With DFT (LDA), we obtain for HgAl2Te4 (P-42m) an elastic constant C33 of 49.89 GPa, an elastic constant C44 of 21.29 GPa, a Poisson's ratio ν_H in the Hill approximation of 0.296, a longitudinal sound speed in the polycrystalline material of 3.213 km s⁻¹, a polycrystalline transverse sound velocity of 1.730 km s⁻¹ and an elastic Debye temperature θ_D of 183.8 K.

Calculations on hexagonal cesium actinium sulfide CsAcS2 (P6_3/mmc) with HSEsol yield an average volume per atom of 33.8 A^3/atom.

With MACE-MPA-0 (machine-learned potential), we obtain for orthorhombic ordered Sr6AgAl0.5In0.5 (Cmmm) (remark: without LO-TO splitting) an ω_max(Γ) of 159 1/cm.

With DFT-PBEsol, we obtain for triclinic intermetallic FeCo2NiPd (P-1) (P-1 order with 60% unlike pairs) a mean density of states in a window of roughly ±0.4 eV centred on E_F of 1.059 states/eV per atom, an electron spin polarization in an energy window around E_F of -57.22 %, a max. atomic spin moment m_s of 2.652 μB and an E_rel (reference: P-1 ordering, 80% unlike pairs) of 10.18 meV per atom.

With HSE12s, we obtain for tetragonal rubidium copper manganese telluride RbCuMnTe2 (I-4m2) (+2.4% uniaxial strain along [001]) a max. atomic spin moment m_s of 4.541 μB.

Calculations on trigonal ordered Ba0.5Sr0.5Sc2O4 (P-31m) with SevenNet-l3i5 (machine-learned potential) yield an elastic constant C44 of 29.41 GPa and a Poisson's ratio ν_H in the Hill approximation of 0.365.

Calculations on rhombohedral intermetallic Sc4RuCu2Zn (R-3m) (on the lattice of Sc4RuPd2Zn) with DFT-r2SCAN yield a mean density of states in a window of roughly ±0.2 eV centred on E_F of 0.642 states/eV per atom.

As measured, FeCl3 (R-3) has a density of 2.898 g/cm³ (298 K) and a = 6.06 Å (hR8, hexagonal axes). With r2SCAN+rVV10, we obtain for molysite (ferric chloride) (remark: not the ground state) a mass density of 2.937 g/cm^3, a mean nearest-neighbour distance of 2.383 Å, a unit-cell parameter a of 6.049 Å, a lattice parameter c of 17.36 Å and a mean distance between the chlorine site and the 2 closest atoms of 2.383 Å.

Calculations on monoclinic lead tin sulfide Pb5SnS6 (P2/m) with DFT-r2SCAN yield a calculated minimum vertical band gap of 0.308 eV.

With rVV10, we obtain for triclinic C20H10N4Se2 (P-1) a formation energy of 0.04 eV/atom.

With DFT-HSE06, we obtain for tetragonal ordered Mg0.25Cd0.5Zn0.25S (P-42m) an average volume per atom of 23.3 A^3/atom.

Experimentally, unstrained CdSe (P63mc) has a volume of 28.05 Å³/atom (diffraction). With PET-OMat-S (machine-learned potential), we obtain for tetragonal cadmium selenide (P4_2/mnm) (+1.5% biaxial strain in the (100) plane) an average volume per atom of 31.7 A^3/atom.

Calculations on orthorhombic intermetallic Fe4Co3Ni (Pmmm) with GAM yield a formation energy of -0.09 eV/atom.

With PBEsol+SOC, we obtain for KFeF6 (R-3) a net magnetization of 0.37 μB/atom.

Experiment gives MnNi3 (Cu3Au type, Pm-3m) a saturation moment per atom of 1.1 μB (0 K, ordered state). With DFT-PBEsol, we obtain for orthorhombic intermetallic MnNi3 (Pmmn) a net magnetization of 1.11 μB/atom.

With MACE-MPA-0 (machine-learned potential), we obtain for monoclinic HgCu2SiS3Se (Cm) (remark: without LO-TO splitting) an ω_max(Γ) of 447 1/cm.

With GAM, we obtain for rhombohedral CrP2Se6 (R3) (+1.5% biaxial strain in the (0001) plane) a net magnetization of 0.22 μB/atom.

Calculations on anti-Ruddlesden–Popper Ca4As2O (I4/mmm) with vdW-DF-cx yield an effective mass of electrons of 0.26 mₑ.

Calculations on Zn2Al3GaTe8 (C2) with DFT-r2SCAN yield a mass density of 4.984 g/cm^3, a mean nearest-neighbour distance of 2.640 Å, a unit-cell parameter a of 8.536 Å, a lattice constant b of 11.90 Å, a lattice parameter c of 8.542 Å and a ∠(a, c) of the conventional cell of 90.02 degrees.

Calculations on triclinic C16H22Br6F2As2Sn (P-1) with SevenNet-l3i5+D3(BJ) (machine-learned potential) (remark: without LO-TO splitting) yield an ω_max(Γ) of 3144 1/cm.

With DFT-PBEsol, we obtain for trigonal ordered Mg0.5Zn0.5PbTe2 (P3m1) a calculated minimum vertical band gap of 1.195 eV.

With PBEsol+SOC, we obtain for rhombohedral magnesium indium manganese sulfide Mg2In3MnS8 (R-3m) a mean density of states in a window of roughly ±0.4 eV centred on E_F of 0.151 states/eV per atom, a max. atomic spin moment m_s of 3.741 μB and a maximum absolute site-resolved orbital moment m_orb of 0.000 μB.

With DFT-HSE06, we obtain for orthorhombic yttrium indium sulfide Y3InS6 (Cmc2_1) (-0.75% uniaxial strain along [100]) an average volume per atom of 23.4 A^3/atom.

With SevenNet-l3i5 (machine-learned potential), we obtain for rhombohedral ordered ScAs0.5Sb0.5 (R-3m) a total energy with respect to the P4/mmm-ordered phase of -51.19 meV per atom.